Calculated properties

Compound; Space group; Case; observed; Functional; Computed electronic band gap [eV]
RbMgCuSe2; Cmme; -; -; DFT-HSE06; 3.33
CsCdBiCl6; P312; on the lattice of TlCdBiCl6; -; r²SCAN+SOC; 3.17
CdZn4Se5; I-4m2; -; Cd0.2Zn0.8Se (alloy, zincblende, F-43m): band gap = 2.37 eV (film, 300 K, spectroscopic ellipsometry); DFT-PBEsol; 0.99
BaAsPN4; Cc; -; -; r²SCAN50+SOC; 6.89
Na3Bi2SbTe6; C2/m; -; -; DFT-HSE06; 1.36
Rb2PdSeS; C2/m; -; -; DFT-HSE06; 2.09
AgHg2AlS4; I-42m; -; -; DFT-PBEsol; 0.48
β-MoSi2; P6222; -1.2% biaxial strain in the (10-10) plane; -; DFT-HSE06; 0.50
CuHg2GaTe3S; Cm; -; -; DFT-HSE06; 0.63
HfTeSe2S2; P-1; -; -; HSE06+D3(BJ); 1.07
ScMnRhPt; F-43m; -; -; DFT-PBEsol; 0.00
V2Pd; Fmmm; -; -; DFT-HSE06; 0.00
Li2CdSiSeSTe2; Cm; -; -; TASK; 1.96
Zr3PbO8; C222; -; -; DFT-HSE06; 4.44
cubic NbC; -; -; band gap = 0 eV (NaCl type, a metal, no gap); rSCAN; 0.00
Zr2PdN; R3m; lattice parameters set to Ti2PdN values; -; DFT-HSE06; 0.00
Ti8PbGe3; Imm2; P = 7.5 GPa; -; TM; 0.00
Ta2Nb2As5P3; P1; -; -; r²SCAN+rVV10+SOC; 0.00
IO2F; Cc; +2% (010) biaxial strain; -; rVV10; 2.49
Pt3ZnO6; Cmmm; -; -; r²SCAN+rVV10; 0.56
Ga3Al2N4P; Cm; -1% (010) biaxial strain; -; DFT-HSE06; 1.49
ZrNbGaC; P-6m2; -; -; DFT-HSE06; 0.00
Sc3NiCu2; Cmmm; +3% (001) biaxial strain; -; DFT-HSE06; 0.00
zinc-blende CdSe; F-43m; +1% strain applied along the [110] axis; unstrained CdSe (sphalerite, F-43m): band gap = 1.7 eV (300 K, direct); M08-HX; 3.72